DFT results

A sheet of W2NbS5Se was studied in r2SCAN+rVV10, where its DOS near E_F (about ±0.2 eV) equals 0.323 states/eV per atom.

Within DFT-PBE, MgAl2As2 (space group R-3m) is found to have a DOS near E_F (about ±0.2 eV) of 0.054 states/eV per atom, a shear modulus (VRH average) of 34.22 GPa, a Hill-averaged Young's modulus of 86.25 GPa, a c11 of 113.3 GPa, a c12 of 33.54 GPa and a c13 of 32.76 GPa.

ordered GeS0.375Se0.625 (space group C2/m) was studied in PW91, where its V/N equals 22.4 Å³/atom.

Within r2SCAN0, W4S5Se3 (space group Pm) (Pm order with 18% unlike pairs) is found to have a calculated smallest direct gap of 2.503 eV.

chalcopyrite AgGaSe2 (space group I-42d) was studied in DFT-r2SCAN, where its shear modulus (VRH average) equals 17.22 GPa, its Hill-averaged Young's modulus equals 46.98 GPa, its c11 equals 76.64 GPa, its c12 equals 50.24 GPa and its c13 equals 50.01 GPa. When it is measured, the C11 is 80.1 GPa (inelastic neutron scattering), the C12 is 51.6 GPa (inelastic neutron scattering) and the C13 is 52.6 GPa (inelastic neutron scattering).

A sheet of MoSnS4 (at the lattice parameters of VSnS4) was studied in DFT-r2SCAN, where its workfunction equals 5.89 eV.

Within DFT-PBE, hcp Ti is found to have a V/N of 17.5 Å³/atom. Measurements on Ti (P63/mmc) find a volume of 17.66 Å³/atom (diffraction).

SrVN2 (space group P21/c) was studied in DFT-r2SCAN, where its formation energy from the elements equals -1.31 eV per atom.

Within DFT-PBEsol, AcH2 (space group Fm-3m) (uniaxial strain ε = -2.25% along [111]) is found to have a V/N of 16.4 Å³/atom.

ordered Hf0.75Zr0.25O2 (space group P-42m) was studied in r2SCAN+SOC, where its calculated energy gap equals 5.01 eV.

Within PBE+D3(BJ), In4Se3S (space group P3m1) is found to have a formation energy from the elements of -0.51 eV per atom.

BiMnO3 (space group C2/m) was studied in rev-vdW-DF2, where its density ρ equals 7.224 g/cm³, its mean nearest-neighbour distance equals 1.950 Å, its unit cell dimension a equals 5.242 Å, its b-axis lattice constant equals 8.658 Å, its length of lattice vector c equals 6.715 Å and its lattice parameter β (conventional cell) equals 109.8 °. Experimentally, BiMnO3 (perovskite) has a density of 8.43 g/cm³ (from unit-cell volume).

Within revPBE, PbCd2SSe2 (space group P-3m1) is found to have a formation energy from the elements of -0.46 eV per atom.

ordered Si0.5Ge0.25Sn0.25 (space group P3m1) (uniaxially strained by -2.25% along [1-100], zero transverse strain) was studied in DFT-PBEsol, where its min. optical phonon freq. at Γ (imag. as negative) equals 54.82 cm^-1.

Within r2SCAN+D3(BJ), WZ AlAs is found to have an ε_s of 10.1. Measurements on AlAs (zincblende, F-43m) find a static permittivity of 10.06.

Within PET-OMat-S (machine-learned potential), ordered InAs0.75P0.25 (space group P-43m) ((001)-plane biaxial strain: +1.6%) is found to have a V/N of 29.3 Å³/atom.

Within DFT-PBE, B2 CoFe (under 3 GPa pressure) is found to have a calculated energy gap of 0.00 eV. In experiments on CoFe (phase not stated) at ambient pressure, the band gap is 0 eV (metallic, no gap).

ZrMoS4 (space group P-6m2) was studied in GFN1-xTB (tight binding) (remark: doubtful: it relaxed to a cell whose proportions differ from the given one's by over 8%), where its shear modulus (VRH average) equals 20.28 GPa, its Hill-averaged Young's modulus equals 53.99 GPa, its c11 equals 128.2 GPa, its c12 equals 54.92 GPa and its c13 equals 16.98 GPa.

Within EAM (force field), Mo3Ag (space group P2/m) (-1.5% uniaxial strain along [100]) is found to have a V/N of 16.2 Å³/atom.

Within DFT-PBEsol, ordered ZnSe0.5Te0.5 (space group P-4m2) is found to have a V/N of 25.1 Å³/atom.

ordered ZnS0.5Se0.5 (space group P3m1) ((0001)-plane biaxial strain: +2.25%) was studied in LAK, where its calculated energy gap equals 2.26 eV.

PbVO3 (space group P4mm) ((001)-plane biaxial strain: +0.75%) was studied in DFT-PBEsol, where its V/N equals 13.2 Å³/atom. As measured, unstrained PbVO3 (P4mm) has a volume of 13.49 Å³/atom (293 K, diffraction).

AsMnO3 (space group I4mm) (on the lattice of SbMnO3) was studied in rev-vdW-DF2, where its mean nearest-neighbour distance equals 1.899 Å and its ⟨d⟩ from the As site to its 4 NNs equals 2.122 Å.

Within PBE+D3(BJ), ordered W0.5Mo0.5Se2 (space group Pm) is found to have a density ρ of 8.168 g/cm³, a mean nearest-neighbour distance of 2.540 Å, a unit cell dimension a of 5.912 Å, a b-axis lattice constant of 3.276 Å, a length of lattice vector c of 12.51 Å and a lattice parameter β (conventional cell) of 90.01 °.

CuBiO2 (space group P4mm) was studied in PBE+U+D3, where its DOS near E_F (about ±0.2 eV) equals 0.167 states/eV per atom and its mean carrier speed at the Fermi energy equals 5.332 10⁵ m/s.

Within DFT-PBE, K2NiF4-type Sr2SnO4 (space group I4/mmm) is found to have a calculated energy gap of 2.88 eV. When Sr2SnO4 (Cmce) is measured, the optical gap is 4.6 eV (roughly, at an unstated temperature, by optical absorption).

ZrP2S6 (space group Fdd2) (-1.2% biaxial strain in the (100) plane) was studied in DFT-PBEsol, where its d_max from Zr to its first coordination shell equals 2.560 Å and its relative change in the (100) interplanar spacing equals 1.580 %.

Sr3HfTiO7 (space group I4mm) ((001)-plane biaxial strain: -2.4%) was studied in DFT-PBEsol, where its V/N equals 13.2 Å³/atom.

Within DFT-PBEsol, CrO2 (space group Pnma) (spins ferromagnetic) is found to have a V/N of 10.2 Å³/atom. In experiments on CrO2 (P42/mnm), the volume is 9.50 Å³/atom (diffraction).

Within DFT-HSE06, TiSn3S7Se (space group P3m1) (uniaxial strain ε = -3% along [11-20]) is found to have a calculated smallest direct gap of 0.627 eV.

Within SevenNet-l3i5 (machine-learned potential), cubic Laves phase NaAu2 (remark: without LO-TO splitting) is found to have a maximum zone-center phonon frequency (no LO-TO splitting) of 186 cm^-1.

MgMnTe2 (space group Cm) was studied in SevenNet-l3i5 (machine-learned potential), where its incompressibility equals 35 GPa.